DFT results

formula; symmetry; case; observed; functional; result
A15 Nb3Al; Pm-3n; -; a = 5.187 Å (experimental column of Table I); r2SCAN meta-GGA; lattice constant a 5.178 Å
In₄Se₃S; C2/m; 2D sheet, thickness of 2 layers; -; PET-OMAD-S+D3(BJ) (machine-learned potential); cleavage energy 0.52 J/m2